Calculated properties

Within r2SCAN, GaBAs₂ (space group No. 160) is found to have a lowest optical phonon at the zone centre (negative if imaginary) of 90.61 cm⁻¹.
TiNbSi2 (space group Pmmm) was studied in PET-MAD-S 1.6 (machine-learned potential), where its volume equals 15.1 Å³/atom.
Within SCAN, Al₂NP (space group No. 187) is found to have a hole mass (harmonic mean over directions) of 1.190 m_e.
C₃Si (space group No. 115) ((001)-plane biaxial strain: +2%) was studied in PBEsol, where its static permittivity equals 8.8.
Within rigid-ion Morse (force field), Zr₃GeO₈ (space group No. 121) (uniaxial strain ε = +1% along [100]) is found to have a volume of 11.2 Å³/atom. In experiments on unstrained Zr3GeO8 (I-42m), the volume is 10.91 Å³/atom (diffraction).
SnZn₂Li₆Ir₆Ge (space group No. 42) was studied in PET-OMat-S (machine-learned potential), where its bulk modulus equals 133 GPa.
BSb (space group P63mc) was studied in PBEsol, where its energy of formation equals 0.37 eV/atom.
SrBaSi₄ (space group No. 164) was studied in PET-OMat-S (machine-learned potential), where its volume equals 24.7 Å³/atom.